Simulation summary

compound & symmetry & system & method & mean atomic volume [Å³/atom] & expt. \\
\hline
AuSr2N & R3m & - & HSE06 hybrid DFT & 24.6 & AuSr2N (Cmcm): volume = 23.61 Å³/atom (diffraction) \\
hexagonal Cs$_2$Ag$_2$SeTe & P$\bar{6}$m2, no. 187 & - & MACE-MPA-0 (machine-learned potential) & 36.6 & - \\
GeBi2Se4 & R-3m & at 1.5 GPa & rev-vdW-DF2 & 26.2 & - \\
orthorhombic ScGaAlN$_3$ & Imm2, no. 44 & +1.5% [010] uniaxial strain & GGA-PBEsol & 9.8 & - \\
tetragonal Mg$_2$TiCu & I4/mmm, no. 139 & - & PET-OMat-S (machine-learned potential) & 17.7 & - \\
cubic Ag$_3$SO$_4$F & P$\bar{4}$3m, no. 215 & -2% [110] uniaxial strain & SevenNet-l3i5 (machine-learned potential) & 14.6 & - \\
rhombohedral AgCuAl$_2$ & R3m, no. 160 & - & OFR2 & 14.7 & - \\
Ir3SnPb2 & R32 & - & PET-OMAD-S (machine-learned potential) & 20.2 & - \\